Formula; Space group; System; lab value; Theory; Remark; Result
ordered NiGe0.25Si0.75; R3, No. 146; under biaxial strain of -3% in the (0001) plane; -; DFT-PBEsol; -; mean atomic volume 11.2 Å³/atom
AlF6LiMg; P312, No. 149; -; -; DFT-PBEsol; -; mean atomic volume 9.8 Å³/atom
Cl6NiTi; R3, No. 146; under biaxial strain of -1.5% in the (0001) plane; -; rev-vdW-DF2; -; net magnetization 0.25 μ_B/atom
cubic AlLaO3; -; under biaxial strain of -1% in the (111) plane; unstrained AlLaO3 (Pm-3m): volume = 11.08 Å³/atom (diffraction); RPBE+D3; -; mean atomic volume 10.9 Å³/atom
ordered Sc0.5Ga0.5N; P3m1, No. 156; -; -; DFT-PBE; -; "arithmetic mean of the Voigt and Reuss shear moduli 58.30 GPa; polycrystalline Young's modulus (Hill) 154.3 GPa; c11 242.3 GPa; c12 106.3 GPa; c13 105.5 GPa"
O9Pb2SnTi3; P4/mmm, No. 123; -; -; MACE-MPA-0 (machine-learned potential); -; wavenumber of the lowest-lying optical phonon at the Brillouin zone centre (negative if imaginary) -181.4 cm^-1
α-MoO3; Pnma, No. 62; -; band gap = 3.2 eV (orthorhombic alpha-MoO3); r²SCAN+rVV10; -; calculated bandgap energy 2.32 eV
Ge2Te5V2; P-3m1, No. 164; -; -; PET-OMat-S (machine-learned potential); -; "arithmetic mean of the Voigt and Reuss shear moduli 14.79 GPa; polycrystalline Young's modulus (Hill) 37.34 GPa; c11 45.48 GPa; c12 14.86 GPa; c13 17.70 GPa; c33 44.26 GPa"
ordered MoS1.5Se0.5; Pmm2, No. 25; (010) plane strained biaxially by +3.6%, remaining dimensions unchanged; -; GFN1-xTB (tight binding); doubtful: it relaxed to a cell whose proportions differ from the given one's by over 8%; electron effective mass m* 0.80 m_e
B12GdLa; Fm-3m, No. 225; uniaxial [110] strain of -1%; -; DFT-PBEsol; -; "density ρ 5.112 g/cm^3; average nearest-neighbor distance ⟨d_NN⟩ 1.829 angstrom; shortest B–neighbor distance in the first coordination shell 1.634 angstrom; distance from boron to the furthest atom in its first coordination sphere 1.747 angstrom; mean lateral strain ε_lat 0.296 %"
AlGa2Sb3; I-4m2, No. 119; -; -; PBE0@PBE; -; calculated direct band gap 1.566 eV
InLiO; P4/mmm, No. 123; under biaxial strain of -0.75% in the (001) plane; -; SevenNet-l3i5 (machine-learned potential); without LO-TO splitting; highest phonon wavenumber at q = 0 (without LO–TO splitting) 423 cm^-1
Ge7Pb; Amm2, No. 38; -; -; GFN1-xTB (tight binding); -; mean atomic volume 26.3 Å³/atom
TiSn3S4Se4; C2/m; +1% biaxial strain in the (010) plane; -; DFT-PBEsol; -; calculated bandgap energy 0.00 eV
O8ScTa2Y; P2, No. 3; uniaxial strain ∥ [100]: +1.5%, transverse dimensions constant; -; DFT (LDA); -; σ (uniaxial, tension positive) 4.370 GPa
O5Ta2; Pbam, No. 55; -; O5Ta2 (Pmmm): volume = 12.73 Å³/atom (diffraction); PET-OMat-S (machine-learned potential); -; mean atomic volume 18.1 Å³/atom
P4Si3; P63, No. 173; -; -; DFT-PBE; doubtful: the gap is so narrow that the bands may be inverted; orientationally averaged effective hole mass (harmonic average) 0.524 m_e
AlH3; Pnnm, No. 58; uniaxial [100] strain of +1%; unstrained AlH3 (R-3c): optical gap = 3.72 eV (powder, UV-vis diffuse reflectance absorption edge); HSE06@PBE; -; calculated direct band gap 4.440 eV
Zr3TiN2; Pm; +2.4% biaxial strain in the (010) plane, other dimensions held; -; rev-vdW-DF2; -; density of states N(E) averaged over approximately E_F ± 0.4 eV 0.547 states/eV per atom
Li9Sn4; P63/mmc, No. 194; -; -; PW91; -; density of states N(E) averaged over approximately E_F ± 0.4 eV 0.234 states/eV per atom
Ge2ZrHfO6; Pmm2; -; -; DFT-PBE; -; calculated direct band gap 1.888 eV
hcp Ru; P63/mmc; -; -; rev-vdW-DF2; without LO-TO splitting; highest phonon wavenumber at q = 0 (without LO–TO splitting) 261 cm^-1
GeSc2SeTe3; Imm2, No. 44; -; -; DFT-PBEsol; -; ΔE_f -0.90 eV per atom
As2In3P; C222, No. 21; -; -; DFT (LDA); -; mean atomic volume 26.9 Å³/atom
AuCd2Ge2Pt; R-3m, No. 166; -; -; SevenNet-l3i5 (machine-learned potential); -; bulk modulus 54 GPa
Al2As3In; C222, No. 21; uniaxial [010] strain of -0.8%; -; DFT-PBEsol; -; calculated direct band gap 1.077 eV
NiRu5Ta2Ti2; P4mm, No. 99; -; -; DFT (LDA); doubtful: the smearing may have much effect on the result; maximum site-projected spin moment 0.000 μB
SrRuO3; I4/mcm; +1.2% uniaxial strain along [100]; SrRuO3 (Pnma): ordered moment = 1.4 μB (for Ru, at a low temperature, by neutron diffraction, on a powder); DFT-PBEsol; -; "density of states N(E) averaged over approximately E_F ± 0.2 eV 0.561 states/eV per atom; spin polarization P close to the Fermi level -18.86 %; maximum site-projected spin moment 1.081 μB; E_strain 0.936 meV per atom; σ (uniaxial, tension positive) 2.218 GPa"
CaCu3Zn2; Cmmm, No. 65; -; -; PW91; -; calculated bandgap energy 0.00 eV
Cu7InO4; P2/m, No. 10; -; -; DFT-PBE; -; mean atomic volume 14.7 Å³/atom
La4O12Si2Zr; R-3, No. 148; under biaxial strain of -2.4% in the (0001) plane; -; DFT-PBEsol; -; "E_strain 15.46 meV per atom; direction-averaged in-plane stress σ_ip (positive for tension) -8.792 GPa"
PdNi3; C2/m; +0.8% uniaxial strain along [001]; -; MACE-MPA-0 (machine-learned potential); -; mean atomic volume 12.1 Å³/atom